First-principles data

compound, space group, observed, method, remark, result
SiO(SO₃), "Pnma, #62", -, HSE06, -, theoretical direct band gap 7.09 eV
CdGe6Si2S, R3m, -, r2SCAN, -, theoretical direct band gap 0.47 eV
Rb₆Er₈O₁₂(O₂)₃, "P1̄, #2", -, r²SCAN0, 4f levels left out, theoretical direct band gap 4.35 eV
Tl₄Si₂Te₅Se, "C2, #5", -, HSE06, -, theoretical direct band gap 1.25 eV
lanthanum magnesium antimonide LaMg₃Sb₃, "Pnma, #62", -, HSEsol, -, theoretical direct band gap 0.68 eV; theoretical Eg (with SOC) 0.41 eV; volumetric mass density 4.85 g cm⁻³; energy above the lowest-energy combination of other phases 16 meV/atom
ε-MoO₃, -, "MoO3 (orthorhombic alpha-MoO3, Pnma): smallest direct gap = 3.2 eV (nanostructure, diffuse reflectance spectroscopy)", r²SCAN+U, -, theoretical direct band gap 3.30 eV
silver zinc gold iodide AgZnAuI₄, "I4̄, #82", -, r2SCAN, -, theoretical direct band gap 1.94 eV
Tl₂Ag₂TeS, "P2₁/m, #11", -, HSE06, -, theoretical direct band gap 1.23 eV
SiS₂, "P4₂/nmc, #137", "SiS2 (orthorhombic, Ibam): density = 2.02 g/cm³", HSE06, -, theoretical direct band gap 3.01 eV; volumetric mass density 1.63 g cm⁻³; energy above the lowest-energy combination of other phases 44 meV/atom
Sr₂EuMgSi₂O₈, "P1̄, #2", -, HSE06, -, theoretical direct band gap 2.97 eV
Hg₄Fe₂In₃Cr₃O₁₆, "R3̄m, #166", -, r²SCAN+U, -, theoretical direct band gap 1.09 eV; theoretical Eg (with SOC) 0.98 eV
magnesium cadmium sulfide MgCdS₂, "P3m1, #156", -, HSE06, -, theoretical direct band gap 2.32 eV
AlTa₈IO₂₅, "I4̄, #82", -, HSE06, -, theoretical direct band gap 2.37 eV; volumetric mass density 7.13 g cm⁻³; energy above the lowest-energy combination of other phases 74 meV/atom
cadmium tin oxide CdSn₂O₅, "Cmcm, #63", -, HSE06, -, theoretical direct band gap 2.32 eV; volumetric mass density 6.38 g cm⁻³; energy above the lowest-energy combination of other phases 73 meV/atom
Ge₃SeS₅, "P31m, #157", -, r²SCAN+rVV10, -, theoretical direct band gap 1.10 eV
PbSn₂GeTe₄, "Cm, #8", -, HSE06, -, theoretical direct band gap 0.51 eV
Al2TiO5, P-1, Al2TiO5 (Cmcm): density = 3.702 g/cm³, HSE06, -, theoretical direct band gap 5.39 eV; volumetric mass density 4.07 g cm⁻³; energy above the lowest-energy combination of other phases 22 meV/atom
TlPb₃Cu₂GaSiO₈, "P1̄, #2", -, r²SCAN+U, -, theoretical direct band gap 2.18 eV
sodium platinum aluminum oxide NaPtAlO₄, "Imma, #74", -, HSE06, -, theoretical direct band gap 3.69 eV
RbBa2AlTe4, Pnma, -, HSE06, -, theoretical direct band gap 2.99 eV
DyNbO4, I41/a, "DyNbO4 (C2/c): optical gap = 4.93 eV (from a fit with excitons, not a Tauc plot, at room temperature, by diffuse reflectance, on a powder); DyNbO4 (monoclinic fergusonite, C2/c): band gap = 4.93 eV (powder, UV-vis diffuse reflectance)", HSE06, 4f levels left out, theoretical direct band gap 5.62 eV; theoretical Eg (with SOC) 5.45 eV
indium aluminum oxide InAlO₃, "R3c, #161", -, HSE06, -, theoretical direct band gap 4.12 eV; theoretical Eg (with SOC) 4.12 eV
W₃MoTe₂Se₆, "R3m, #160", -, HSE06, -, theoretical direct band gap 1.74 eV
iron oxide Fe₄O₅, "Cmcm, #63", -, r²SCAN+U, -, theoretical direct band gap 1.18 eV